Calculated properties

With PBE+D3, we obtain for HgYCsSe<sub>3</sub> in Cmcm, orthorhombic a heat of formation of -1.26 eV atom⁻¹.
As measured, AuI (P42/ncm) has a formation enthalpy of 0 eV/atom (powder, 298.15 K, evaluated thermochemical table). With PBE0, we obtain for AuI in P42/ncm a heat of formation of -0.16 eV atom⁻¹.
In experiments on Bi2O2Se (I4/mmm), the formation enthalpy is -437.7 kJ/mol (298 K, temperature dependence of measured decomposition pressure). With LDA, we obtain for bismuth oxyselenide in I4/mmm, tetragonal a heat of formation of -1.17 eV atom⁻¹.
As measured, Ga3Co (P42/mnm) has a formation enthalpy of -117.6 kJ/mol (powder, 298 K, direct synthesis calorimetry). With rVV10, we obtain for Ga<sub>3</sub>Co in P4<sub>2</sub>/mnm, tetragonal a heat of formation of -0.20 eV atom⁻¹.
With LAK, we obtain for Heusler AlTaNi<sub>2</sub> a heat of formation of -0.41 eV atom⁻¹.
Calculations on B19 PdTi with PET-OMat (a learned potential that was trained on PBE), at its own relaxed structure and not DFT's yield a heat of formation of -0.55 eV atom⁻¹.
With rev-vdW-DF2, we obtain for joegoldsteinite (manganese thiochromite) a heat of formation of -0.76 eV atom⁻¹.
In the lab, V3Ge (Pm-3n) shows a formation enthalpy of -141.2 kJ/mol (cubic, 298 K). With rev-vdW-DF2, we obtain for A15-type V<sub>3</sub>Ge a heat of formation of -0.34 eV atom⁻¹.
As measured, Nd2Zr2O7 (Fd-3m) has a formation enthalpy of -4122 kJ/mol, or -3.8835 eV/atom (298 K). With rVV10, we obtain for pyrochlore neodymium zirconate a heat of formation of -3.67 eV atom⁻¹.
Measurements on Ta2C (P-3m1) find a formation enthalpy of -197.6 kJ/mol (α, hexagonal, 298 K). With rVV10, we obtain for alpha-tantalum hemicarbide in P-3m1, trigonal a heat of formation of -0.53 eV atom⁻¹.
Calculations on stephanite (Ag<sub>5</sub>SbS<sub>4</sub>) with r2SCAN, corrected for spin-orbit coupling yield a heat of formation of -0.18 eV atom⁻¹.
Experimentally, Mn2SiO4 (Pnma) has a formation enthalpy of -1730.5 kJ/mol (298 K). With PBE+U, we obtain for Mn2SiO4 in Pnma a heat of formation of -2.55 eV atom⁻¹.
Calculations on pyrochlore ytterbium titanate with HSE06, corrected for spin-orbit coupling yield a heat of formation of -3.36 eV atom⁻¹.
With vdW-DF2, we obtain for L21 GaHfPd<sub>2</sub> a heat of formation of -0.58 eV atom⁻¹.
Calculations on Co2B in I4/mcm with PBE0 yield a heat of formation of -0.02 eV atom⁻¹.
With HSE06+D3, we obtain for Au<sub>3</sub>Y in Pmmn, orthorhombic a heat of formation of -0.75 eV atom⁻¹.